DFT results

Within a Pourbaix diagram (r2SCAN+U, with tabulated energies of ions and oxides), cubic NiMg₃O₄ (Pm3̄m, cubic) (pH: 7) is found to have a share of its atoms other than O and H that dissolve or leave as gas at pH 7 and 1.23 V of 100 % and a volume of the solids with oxygen that it turns into at pH 7 and 1.23 V, over its own of 0.0.